Calculated properties

## ordered InSb0.25P0.75 in No. 215
LDA results
modulus of rigidity (Hill average): 27.25 GPa
E_VRH: 71.22 GPa
maximum zone-centre vibrational frequency of the computational cell: 304.4 cm-1
energy of mixing ΔE_mix (reference states: InP and InSb, both in space group F-43m): 39.10 meV per atom
Poisson's ratio (Hill): 0.307
Vickers hardness (empirical model): 4.114 GPa

## Mn3SnN in No. 166
PBE+rVV10L results
near-Fermi-level density of states (DOS, window half-width ≈ 0.4 eV): 0.689 states/eV per atom
largest local spin magnetic moment μ_spin: 2.595 μ_B
measured: Mn3SnN (Pm-3m): ordered moment = 2.5 μB (powder, for Mn, 250 K, neutron diffraction)

## TaMoS2Se2 in No. 187, chlorine substitutional on sulfur, 1 in every 8, with -3% equibiaxial strain parallel to (0001) in the ordered crystal's frame
rev-vdW-DF2 results
near-Fermi-level density of states (DOS, window half-width ≈ 0.4 eV): 0.621 states/eV per atom

## alpha-titanium tribromide, neutral interstitial oxygen, 32-atom supercell, Ti-rich conditions
PBE+D3(BJ) results
energy of formation: -1.9 eV

## platinum(IV) sulfide in No. 164, sheet, 4 monolayers
PBE results
VBM depth below vacuum: 5.1 eV

## ordered GaP0.5As0.5 in No. 12, (1 0 0) face, 13.1 Å thick film
PBEsol+D3+SOC results
VBM depth below vacuum: 4.5 eV

## SnGeO4 in Cmmm
HSE06@PBE results
calculated Eg^dir: 2.345 eV

## CrFeO3 in R-3, Cd substituting for Fe, 1 in 8
r2SCAN+rVV10 results
remark: doubtful: it includes the strain energy of another functional's geometry
substitutional energy: 1.9 eV

## MoPt2, (001) film, approx. thickness 12 Å, Ag instead of the outermost Pt
LDA results
near-Fermi-level density of states (DOS, window half-width ≈ 0.2 eV): 0.730 states/eV per atom

## ordered W0.5Mo0.5SSe in No. 6
r2SCAN+D3(BJ) results
formation energy: -0.9 eV atom⁻¹

## ordered Cd0.5Hg0.5Se in No. 156, (11-20) face, 8.8 Å thick film
PBE results
VBM depth below vacuum: 5.6 eV

## AgCu2Sn in No. 63, (0 0 1) face, 8.8 Å thick film
PBEsol results
near-Fermi-level density of states (DOS, window half-width ≈ 0.2 eV): 0.304 states/eV per atom

## A-type scandium(III) oxide, (0001) face, 16.7 Å thick film
r²SCAN results
average distance from each atom to its closest neighbor: 2.113 Å
slab thickness between the outermost nuclei: 15.35 Å
shortest interatomic distance: 2.035 Å

## Hg2As3I in C2/c
PBE results
length of lattice vector a: 8.519 Å
lattice constant b: 9.660 Å
c-axis length: 8.383 Å
theoretical density: 7.307 g/cm³
average distance from each atom to its closest neighbor: 2.658 Å
β (conventional cell): 97.24 degrees

## germanium oxide in No. 181
MACE-MPA-0 (machine-learned potential) results
volume: 17 A^3/atom
measured: GeO2 (P42/mnm): volume = 9.26 Å³/atom (diffraction)

## Li2AgCd in No. 216, (1 1 0) face, 6.9 Å thick film
SevenNet-0 (machine-learned potential) results
surface energy per unit area: 0.6 J m-2

## ordered Sc0.8In0.2N in No. 139, (1 1 0) face, 6.8 Å thick film
PBEsol results
surface energy per unit area: 1.2 J m-2

## ordered MoSe1.75S0.25 in No. 160
LAK results
remark: doubtful: it includes the strain energy of another functional's geometry
formation energy: -0.7 eV atom⁻¹

## Bi4Sb2Te9 in No. 12, sheet, thickness 1 layer
PBE+D3(BJ) results
electron affinity χ: 4.3 eV

## ordered W0.5Mo0.5Se0.5Te1.5 in No. 6, sheet, thickness 1 layer
LDA results
remark: doubtful: it includes the strain energy of another functional's geometry
formation energy: -0.3 eV atom⁻¹

## CoMnP2, (010) film, ~10 Å thick, indexed on the ordered crystal's axes, outermost P replaced by Sb
PBEsol results
work function: 4.5 eV

## TiTaNbC3 in P3m1, neutral Nb-on-Ti antisite, 24-atom cell
revPBE results
near-Fermi-level density of states (DOS, window half-width ≈ 0.4 eV): 0.340 states/eV per atom

## ordered Sn0.1Ge0.1Si0.8C in No. 1
GFN1-xTB (tight binding) results
hole effective mass (harmonic mean over directions): 0.751 m_e
modulus of rigidity (Hill average): 126.0 GPa
E_VRH: 311.1 GPa
maximum zone-centre vibrational frequency of the computational cell: 782.4 cm-1
energy of mixing ΔE_mix (reference states: SnSi4C5 and GeSi4C5, both in space group Cm): -5.613 meV per atom

## NbVN2 in No. 156
PBEsol results
lowest q = 0 optical phonon frequency ν_opt (minus sign if imaginary): 113.9 cm-1